Calculated properties

compound, space group, case, observed, functional, result
Cs2VI6, I4/mmm, -, -, r2SCAN+rVV10, cell volume per atom 40.5 Å³ per atom
monoclinic K2Sn2S5, "C2/c, #15", -, -, r2SCAN, formation energy -0.92 eV atom⁻¹
MgMnFe2As2, P4mm, -, -, r2SCAN, net spin moment 0.17 μ_B/atom
perovskite potassium trifluorocuprate(II), "I4/mcm, #140", -, -, HSE06, theoretical VBM–CBM gap 4.43 eV
trigonal TlLuS2, "P-3m1, #164", -, -, r2SCAN, formation energy -1.65 eV atom⁻¹
matlockite-type barium bromide fluoride, "P4/nmm, #129", -, volume = 25.20 Å³/atom (diffraction), PBE0, cell volume per atom 25.6 Å³ per atom
CoTeO4, P21/c, -, -, r2SCAN+U+rVV10, current spin polarization along the optimal direction 0.0 %; largest altermagnetic splitting between spin-up and spin-down bands 0.00 eV; mean altermagnetic spin-splitting energy ⟨ΔE⟩ 0.000 eV; altermagnetic (AM) stabilisation energy ΔE = min(E_non-AM) − min(EAM) -4.9 meV per magnetic atom
hexagonal YbMgGa, "P-62m, #189", -, -, r2SCAN, shear modulus 25 GPa; Young modulus 65 GPa
UMo2Ir17, R-3m, -, -, r2SCAN, density ρ 20.85 g cm⁻³; E_compound − E_competing phases 66 meV atom⁻¹; cohesive energy Ec 7.10 eV atom⁻¹; D(EF) 0.82 per eV per atom
monoclinic K6NiCrS6, "Cm, #8", -, -, r2SCAN, theoretical VBM–CBM gap 0.62 eV
orthorhombic NaV2O5, "Pmmn, #59", -, "NaV2O5 (α', Pmn21): density = 3.42 g/cm³ (directly measured density)", r2SCAN, density ρ 3.51 g cm⁻³; E_compound − E_competing phases -17 meV atom⁻¹; cohesive energy Ec 5.65 eV atom⁻¹
monoclinic ordered CoI0.5Cl1.5, "C2, #5", -, -, r2SCAN, density ρ 3.28 g cm⁻³; cohesive energy Ec 3.25 eV atom⁻¹
orthorhombic BaCoMnOS2, "Pmm2, #25", -, -, r2SCAN, maximum on-site magnetic moment 3.63 μB; volume magnetization μ0M 0.00 T; energy change from FM to the most stable non-FM ordering -174.8 meV per magnetic atom
rhombohedral Na3Lu4Ti2O8, "R-3m, #166", -, -, r2SCAN, formation energy -2.80 eV atom⁻¹
tetragonal mercury difluoride (HgF2), "P4/nmm, #129", -, -, HSE06, theoretical smallest direct gap 3.21 eV
tetragonal TlSbO2, "P4mm, #99", -, -, rev-vdW-DF2, density ρ 7.76 g cm⁻³
hexagonal Pd6BeIn2, "P-62m, #189", -, -, r2SCAN, cell volume per atom 15.4 Å³ per atom
h-barium metatitanate, -, -, "BaTiO3 (tetragonal, P4mm): band gap = 3.2 eV", HSE06, theoretical VBM–CBM gap 3.36 eV
orthorhombic NbSbO4, "Pnc2, #30", -, "NbSbO4 (stibiocolumbite, Pna21): density = 5.68 g/cm³ (calculated from unit cell, X-ray)", r2SCAN+U, density ρ 5.69 g cm⁻³; E_compound − E_competing phases 96 meV atom⁻¹
orthorhombic Pd3Si, "Pnma, #62", spin-paired calculation, "Pd3Si (Pnma): formation enthalpy = -252.3 kJ/mol, or -0.65373 eV/atom", r2SCAN, formation energy -0.61 eV atom⁻¹
tetragonal CuAl4P3S2, "I-4m2, #119", -, -, "r2SCAN+rVV10, under hydrostatic pressure", bulk modulus K under hydrostatic loading 91 GPa
hexagonal KLi2Ag3S3, "P6_3/mcm, #193", -, -, r2SCAN+rVV10, density ρ 4.16 g cm⁻³; E_compound − E_competing phases 81 meV atom⁻¹; cohesive energy Ec 3.30 eV atom⁻¹
tetragonal sodium zinc antimonide (NaZnSb), "P4/nmm, #129", -, -, HSE06, theoretical VBM–CBM gap 0.07 eV
cubic Lu4Ru7Ge6, "Im-3m, #229", -, -, r2SCAN, formation energy -0.65 eV atom⁻¹